Simulation summary

1. Cd4SSe3 [Pm]: r²SCANh computed E_g^dir 1.714 eV
2. Zr3TiSe2Te6 [P2/m], +1% biaxial strain in the (001) plane: HSE06+D3(BJ) atomic volume 26.5 Å³ per atom
3. aluminum antimonide [P42/mnm, #136]: GGA-PBEsol atomic volume 30.7 Å³ per atom; vs expt.: AlSb (F-43m): volume 28.86 Å³/atom (diffraction)
4. RbK4AgSb2 [R-3m, #166]: SevenNet-0+D3(BJ) (machine-learned potential) wavenumber of the lowest-lying optical phonon at the Brillouin zone centre (negative if imaginary) 38.71 cm^-1
5. ScHf2N2 [Immm, #71]: rSCAN computed bandgap energy 0.00 eV
6. HfTi3Mo2Pt2 [I4mm, #107]: r²SCAN atomic volume 16.2 Å³ per atom
7. In7PAs6 [R3m, #160], -2% uniaxial deformation along [11-20]: HISS atomic volume 27.2 Å³ per atom
8. SnHfF6 [Fm-3m, #225]: GGA-PBEsol m_e* 0.77 m_e
9. Ta2ZrWC3 [R3m, #160]: HSE density of states N(E) averaged over approximately E_F ± 0.2 eV 0.274 states/eV per atom
10. BaMgSe2 [R3m, #160]: MS2 atomic volume 27.2 Å³ per atom
11. NaScSeTe [R3m, #160]: PET-MAD-S 1.6+D3(BJ) (machine-learned potential) Hill-averaged shear modulus G_H 29.28 GPa, Hill Young's modulus E_H 71.18 GPa, C11 93.53 GPa, C12 21.99 GPa, C13 21.61 GPa, C33 63.46 GPa
12. NaCd2InBr6 [R3, #146]: GGA-PBEsol atomic volume 29.9 Å³ per atom
13. NbCu [P63/mmc]: HSE density of states N(E) averaged over approximately E_F ± 0.2 eV 0.317 states/eV per atom, Fermi-surface average of v_F 4.397 10⁵ m/s, Hill-averaged shear modulus G_H 41.93 GPa, Hill Young's modulus E_H 115.7 GPa, C11 199.6 GPa, C12 154.6 GPa
14. NiCu3 [Cmmm, #65]: HSE (remark: doubtful: it includes the strain energy of another functional's geometry) heat of formation 0.07 eV per atom
15. ZnAlInTiO6 [R3, #146]: GGA-PBEsol hole effective mass m_h* harmonically averaged over directions 1.718 m_e, Hill-averaged shear modulus G_H 64.77 GPa, Hill Young's modulus E_H 173.1 GPa, C11 300.0 GPa, C12 154.9 GPa, C13 103.0 GPa
16. In3AlAs2Sb2 [Pmm2, #25], +2% uniaxial deformation along [010]: r²SCAN atomic volume 30.5 Å³ per atom
17. TiTaMnIr [F-43m, #216]: GGA-PBEsol (remark: without LO-TO splitting) ω_max(Γ) 242 cm^-1
18. CdAlPSe [R3m, #160]: GGA-PBEsol atomic volume 23.7 Å³ per atom
19. Y4CuZn2Al [R-3m]: BEEF-vdW density of states N(E) averaged over approximately E_F ± 0.2 eV 0.928 states/eV per atom
20. Al5P3Se3 [Pmm2, #25]: GGA-PBEsol (remark: doubtful) average high-frequency dielectric constant 7.356, static refractive index n(0) averaged over directions 2.712
21. ScSn3C3N [Pm, #6]: SevenNet-0 (machine-learned potential) bulk modulus B_0 141 GPa
22. Pb3Ge2Se2Te3 [Imm2]: r²SCAN m_e* 0.17 m_e
23. Y3C [R-3m, #166]: LDA atomic volume 23.7 Å³ per atom
24. B2 NiMn, +3% uniaxial deformation along [001]: r²SCAN density of states N(E) averaged over approximately E_F ± 0.2 eV 0.440 states/eV per atom, Fermi-surface average of v_F 4.781 10⁵ m/s, spin polarization ratio near the Fermi energy -27.63 %, largest on-site spin moment 3.850 μ_B, elastic strain energy 1.763 meV per atom, uniaxial stress σ (positive in tension) 1.143 GPa
25. SrCuGe2 [R-3m, #166]: BEEF-vdW heat of formation -0.31 eV per atom
26. 2H-molybdenum ditelluride, [1-100]–[0001] shear strain: +1.5%: r²SCAN+rVV10 (remark: without LO-TO splitting) ω_max(Γ) 293 cm^-1; vs expt.: unstrained MoTe2 (P63/mmc): highest zone-centre phonon 290 cm⁻¹ (micro-Raman)
27. Ti4N [Pm-3m], on the lattice of Zr4N: TM density of states N(E) averaged over approximately E_F ± 0.2 eV 1.290 states/eV per atom, spin polarization ratio near the Fermi energy -16.84 %, largest on-site spin moment 0.353 μ_B
28. LiNbOsSi [F-43m, #216]: r²SCAN heat of formation -0.56 eV per atom
29. Cd7S4Se3 [R3m, #160]: PET-OMat-S (machine-learned potential) heat of formation -0.63 eV per atom
30. YCo2Ge2 [I4/mmm, #139], (001) plane strained biaxially by -3%: MACE-MPA-0 (machine-learned potential) elastic strain energy 16.50 meV per atom, average in-plane normal stress (+ tensile, − compressive) -5.516 GPa
31. Pt3AuAl8 [Pm-3m, #221]: MACE-MPA-0 (machine-learned potential) atomic volume 17.7 Å³ per atom
32. Zr2AuCu [I4/mmm, #139]: GGA-PBEsol (ρλ)_c 8.507 10⁻¹⁶ Ω m², ν_VRH 0.393, v_L (polycrystal) 4.080 km s⁻¹, polycrystalline shear wave velocity 1.714 km s⁻¹, Debye temperature from elastic constants 221.3 K